PET-OMat-S (machine-learned potential) predicts that CrB-type scandium monosilicide has a cell volume per atom of 18.2 Å3/atom.
revTPSS gives Nb3MoRu2 (space group Cmmm, #65) a density of states within about 0.2 eV of the Fermi energy of 0.751 states/eV per atom.
LDA (VWN) gives La4SbAs3 (space group Pm-3m, #221) a computed electronic band gap of 0.00 eV.
DFT-r2SCAN gives Li2CdSnS4 (space group I-42m, #121) (ε_biax = +1.5% in the (001) plane) (remark: without LO-TO splitting) an ω_max(Γ) of 372 cm⁻¹.
DFT-PBEsol predicts that KLiO (space group F-43m, #216) has an ε_s of 16.9.
PET-OMat-S (machine-learned potential) predicts that tetragonal YC2 (space group I4/mmm) (+2% biaxial strain in the (001) plane) has a cell volume per atom of 14.5 Å3/atom. Measurements on unstrained YC2 (I4/mmm) find a volume of 13.95 Å³/atom (diffraction).
mBEEF predicts that Mn2RhIn (space group F-43m, #216) (constrained to the Mn2CoIn lattice) has a total magnetic moment per atom of 2.02 Bohr magnetons per atom.
PET-OMAD-S (machine-learned potential) gives InAlPAs (space group Pmm2, #25) a direction-averaged lattice contribution to the thermal conductivity at 300 K of 21.32 W/m-K and a κ_l,avg (300 K, no isotope scattering) of 21.37 W/m-K.
optB88-vdW gives Ca2La2Rh (space group P4/mmm, #123) a formation energy of -0.30 eV/atom.
GAM predicts that BaZrN2 (space group P4/nmm, #129) has a formation energy of -0.80 eV/atom.
GW (G₀W₀@r2SCAN) gives tetragonal scheelite bismuth vanadium tetraoxide (+1% [001] uniaxial strain) a computed minimum direct band gap of 3.551 eV.
DFT-r2SCAN predicts that CsKAsH (space group P3m1, #156) (constrained to the CsKPH lattice) (remark: without LO-TO splitting) has an ω_max(Γ) of 1971 cm⁻¹.